We ran PET-OMat-S (machine-learned potential) on HfSi7 (No. 225) and found that its volume is 15.2 Å³/atom.
We ran MACE-MPA-0 (machine-learned potential) on Cu7Co (No. 69) and found that its formation energy is 0.08 eV/atom.
When TlYSSe (No. 187) (under uniaxial strain of -3.6% in the [0001] direction) is calculated with r²SCAN, the static dielectric constant is 19.3.
When NaKCs2OI2 (No. 71) (under biaxial strain of +2.4% in the (001) plane) is calculated with HSE, the computed smallest direct gap is 2.663 eV.
When GaIn4P3As2 (No. 160) is calculated with MACE-MPA-0 (machine-learned potential), the lowest optical phonon at the zone centre (negative if imaginary) is 33.71 cm⁻¹.
We ran GGA-PBEsol on B1 cadmium(II) oxide (-2.4% strain along [001], no Poisson relaxation) and found that its density of states within about 0.2 eV of the Fermi level is 0.171 states/eV per atom, its mean Fermi velocity is 2.329 10⁵ m/s, its energy relative to the unstrained cell is 5.450 meV/atom and its uniaxial stress, positive in tension is -5.930 GPa.
When AgAsO3 (No. 148) is calculated with HSE, the volume is 12.0 Å³/atom. Measurements on AgAsO3 (Pca21) find a volume of 13.57 Å³/atom (diffraction).
When L12 Rh3Nb is calculated with PET-OMat-S (machine-learned potential), the volume is 14.8 Å³/atom. As measured, it has a volume of 14.43 Å³/atom (diffraction).
We ran r²SCAN on Cu2CaSnSe3S (Cm) and found that its density is 4.645 g/cm³, its mean distance to the nearest neighbour is 2.431 Å, its lattice constant a is 8.700 Å, its lattice constant b is 8.484 Å, its lattice constant c is 6.869 Å and its β of the conventional cell is 128.5 °.
When Cs6OTe2 (No. 164) is calculated with AM05 (remark: doubtful), the hole mass (harmonic mean over directions) is 1.341 m_e.
We ran SOGGA on CaRaSe2 (No. 166) and found that its computed band gap is 1.70 eV.
We ran HSE on GaTi2N (No. 160) and found that its volume is 12.8 Å³/atom.
We ran HSE on AlHg2CuSe4 (No. 121) and found that its mean electron effective mass is 0.09 m_e.
When CuScAl4O8 (R3m) is calculated with TM, the formation energy is -2.78 eV/atom.
When germanium(IV) sulfide (No. 122) (pressure: 2 GPa) is calculated with evGW@r2SCAN, the computed band gap is 4.33 eV. Experimentally, GeS2 (amorphous) at ambient pressure has an optical gap of 3.07 eV (298 K, Tauc gap).
When SrGeSSe (No. 123) is calculated with HSE, the volume is 25.6 Å³/atom.